* PtTa3B4 in Pmmm: DFT (r2SCAN) density 14.77 g/cm³, mean distance to the nearest neighbour 2.094 Å, lattice constant a 3.121 Å, lattice constant b 3.375 Å, lattice constant c 8.341 Å, mean distance from the Ta site to its first shell of neighbours 2.432 Å
* SnZnPb2Te4 in P4mm: hybrid DFT (HSE06) calculated band gap 0.00 eV
* Ti3La4O12 in R-3: DFT-PBEsol lowest optical phonon at the zone centre (negative if imaginary) 83.41 cm⁻¹, mean electronic relative permittivity 6.100, long-wavelength refractive index (mean over directions) 2.470, birefringence (extraordinary less ordinary index) -0.162
* InB3P4 in Cm: DFT (r2SCAN) volume 14.7 Å³/atom
* Lu2BiAsO8 in C2, +2.4% biaxial strain in the (001) plane, other dimensions held: PET-OMat-S (machine-learned potential) energy relative to the unstrained cell 13.03 meV/atom, mean in-plane stress, positive in tension 6.529 GPa
* BaSr3S4 in Cmmm: DFT (r2SCAN) volume 29.0 Å³/atom
* Hf2CS in R3m: SCAN formation energy -1.49 eV/atom
* Al2SrS4 in I422, +1.6% biaxial strain in the (110) plane, other dimensions held: DSH calculated band gap 5.77 eV
* Ag2SnSe3 in Imm2: DFT-PBEsol volume 26.9 Å³/atom
* Mg3PBr3 in Pm: DFT (r2SCAN) volume 29.9 Å³/atom
* cubic Cu3N: MACE-MPA-0 (machine-learned potential) formation energy 0.26 eV/atom; vs lab value: formation enthalpy = 75 kJ/mol (298 K)
* GaScIn2N4 in Cm, -1% biaxial strain in the (100) plane: DFT (r2SCAN) lowest optical phonon at the zone centre (negative if imaginary) 110.7 cm⁻¹
* AgZn2Lu3Li3 in P-62m: SevenNet-l3i5 (machine-learned potential) elastic constant C44 25.09 GPa, highest zone-centre vibration of the computed cell 417.4 cm⁻¹, energy of mixing from LiLuZn and LiLuAg in the P-62m structure -18.75 meV/atom, Poisson's ratio (Hill average) 0.361, longitudinal speed of sound in a polycrystal 3.250 km/s, transverse speed of sound in a polycrystal 1.514 km/s
* AgIn3Au4Sr4 in P1: DFT-PBEsol bulk modulus 54 GPa
* PbNa2GeTe4 in I-42m: r²SCAN+rVV10 mean electron effective mass 0.25 m_e
* Al2Hf4Si3Ge in Cm: DFT (r2SCAN) formation energy -0.64 eV/atom
* Ga3In3As2P4 in Pmm2: PET-OMAD-S (machine-learned potential) lowest optical phonon at the zone centre (negative if imaginary) 42.38 cm⁻¹, mean lattice thermal conductivity at 300 K 16.24 W/(m K), mean lattice thermal conductivity at 300 K with a single isotope of each element 16.40 W/(m K)
* TaNbIr4Al6 in I4/mmm: DFT-PBEsol volume 14.4 Å³/atom
* ZnAuNb4C2 in P-6m2: vdW-DF3-opt2 calculated band gap 0.00 eV
* PbKCsF6 in P3m1, -2% biaxial strain in the (0001) plane: DD-RSH-CAM calculated smallest direct gap 9.166 eV
* Sr2CdAsSb in Cmc21: PET-OMat-S (machine-learned potential) lowest optical phonon at the zone centre (negative if imaginary) 49.61 cm⁻¹
* InLiMg2Se4 in Cm: SG4 calculated band gap 1.32 eV
* YScN2 in P-3m1: DFT-PBEsol formation energy -1.94 eV/atom
* SiHF3 in Cmc21, at 1.5 GPa: SOGGA calculated smallest direct gap 8.140 eV
* W3TiCN3 in Pmm2: r²SCAN+SOC volume 10.1 Å³/atom
* Ru5NiPt2 in I4/mmm: r²SCAN+rVV10 density of states within about 0.2 eV of the Fermi level 1.175 states/eV per atom
* Ag4OBrI in I4mm: DFT (LDA) density of states within about 0.2 eV of the Fermi level 0.309 states/eV per atom
* Ir6TiHfSc4 in C2/m: DFT (r2SCAN) density of states within about 0.4 eV of the Fermi level 0.442 states/eV per atom, highest zone-centre vibration of the computed cell 293.5 cm⁻¹, energy of mixing from Sc2HfIr3 and Sc2TiIr3 in the Cmmm structure 4.851 meV/atom
* SnPtZn in F-43m: DFT (LDA) bulk modulus 132 GPa
* PbSn2GeSe8 in P2/m: HSEsol calculated band gap 0.00 eV
* tetragonal KHF2: DFT (r2SCAN) volume 13.3 Å³/atom; vs lab value: volume = 13.68 Å³/atom (diffraction)
* Cd4ZnSeTe4 in I-4m2, -1.5% biaxial strain in the (001) plane: PET-MAD-S 1.6 (machine-learned potential) (remark: without LO-TO splitting) highest zone-center phonon frequency 190 cm-1